Calculations on CoRh2Pt (I-4m2) (on the lattice of RuRh2Pt) with HSEsol yield a magnetic moment per atom of 0.92 Bohr magnetons per atom.

Calculations on MgCd2Zn2O5 (R3m) (-2% biaxial strain in the (10-10) plane) with DFT (PBEsol) (remark: without LO-TO splitting) yield an ω_max(Γ) of 617 cm⁻¹.

With AM05, we obtain for CuAlGe (F4̄3m, No. 216) an electronic density of states near the Fermi level (within about 0.2 eV) of 0.210 states/eV per atom and a ⟨v_F⟩ of 7.547 10⁵ m/s.

Calculations on Ti₂AlSn (I4̄m2, No. 119) with rSCAN yield an electronic density of states near the Fermi level (within about 0.2 eV) of 0.617 states/eV per atom and a ⟨v_F⟩ of 3.570 10⁵ m/s.

Calculations on Y₂CN₂O₂ (P3̄m1, No. 164) with DFT (r2SCAN) (remark: without LO-TO splitting) yield an ω_max(Γ) of 2136 cm⁻¹.

Calculations on ZnInAl₃ (Cm, No. 8) with hybrid DFT (HSE06) yield an electronic density of states near the Fermi level (within about 0.2 eV) of 0.355 states/eV per atom, a Voigt–Reuss–Hill shear modulus of 12.93 GPa, an isotropic Young's modulus in the Voigt–Reuss–Hill (VRH) scheme of 36.05 GPa, a VRH Poisson's ratio of 0.394, a polycrystalline P-wave velocity of 4.092 km s⁻¹ and a v_t (polycrystal) of 1.712 km s⁻¹.

With WC, we obtain for Rb₂PdHg₂Cl₈ (C2/m, No. 12) a calculated energy gap of 1.65 eV.

With vdW-DF3-opt2, we obtain for SrLaPt₂P₂ (P3̄m1, No. 164) an E_form of -1.28 eV per atom.

With DFT (PBEsol), we obtain for Ag₃TiAl₄ (P4/mmm, No. 123) a lowest Γ-point phonon frequency excluding acoustic modes (imaginary reported as negative) of 45.38 cm⁻¹.

With DFT (r2SCAN), we obtain for MgAgCl₃ (R3̄, No. 148) (+1.5% biaxial strain parallel to (0001)) a strain energy of 1.974 meV/atom and an avg. in-plane stress (+ = tension) of 0.952 GPa.

With vdW-DF-cx, we obtain for ordered In₀.₅Al₀.₅N (P3m1, No. 156) (uniaxially strained by +1.5% along [0001]) a hole effective mass (harmonic mean over directions) of 0.388 m_0.

As measured, unstrained ScNbO4 (monoclinic wolframite-type, P2/c) has a band gap of 4.8 eV (powder, UV-vis diffuse reflectance). Calculations on monoclinic wolframite ScNbO₄ (uniaxially strained by -2% along [001]) with HISS yield a calculated smallest valence-to-conduction band gap at the same k-point of 6.214 eV, a strain energy of 3.469 meV/atom and an axial stress under uniaxial loading (tensile positive) of -4.803 GPa.

Calculations on La₃YO (Pm3̄m, No. 221) (at the lattice parameters of La₃InO) with mBEEF (remark: doubtful) yield an electronic density of states near the Fermi level (within about 0.2 eV) of 0.752 states/eV per atom.

With DFT (r2SCAN), we obtain for LaNiPdAs₂ (F222, No. 22) an average volume per atom of 18.5 Å^3/atom.

With DFT (PBEsol), we obtain for Mg₃RhCd₂ (P4/mmm, No. 123) (remark: without LO-TO splitting) an ω_max(Γ) of 337 cm⁻¹.

Calculations on NaSrP (F4̄3m, No. 216) with DFT (PBEsol) (remark: doubtful) yield a hole effective mass (harmonic mean over directions) of 1.206 m_0.

With DFT (r2SCAN), we obtain for YLuZnIn (I4/mmm, No. 139) a calculated energy gap of 0.00 eV.

With DFT-LDA, we obtain for SnSi3Ge6 (Cm) (remark: doubtful: the gap is so narrow that the bands may be crossed or inverted) a calculated energy gap of 0.13 eV.

Calculations on W2VSi2 (P4/mbm) with vdW-DF-cx (remark: doubtful: it includes the strain energy of another functional's geometry) yield an E_form of -0.14 eV per atom.

With DFT (r2SCAN), we obtain for TaWV₄ (Cmmm, No. 65) a lowest Γ-point phonon frequency excluding acoustic modes (imaginary reported as negative) of 130.0 cm⁻¹.

With LAK, we obtain for ScTiO (P4/nmm, No. 129) an E_form of -2.08 eV per atom.

With SCAN+rVV10, we obtain for NbWS₃Se (P3m1, No. 156) an E_form of -0.97 eV per atom.

With MACE-MPA-0 (machine-learned potential), we obtain for Mg₂PtO₄ (Pbam, No. 55) an average volume per atom of 10.5 Å^3/atom.

With DFT (r2SCAN), we obtain for CaZn₅S₄Se₂ (P3m1, No. 156) a hole effective mass (harmonic mean over directions) of 0.699 m_0.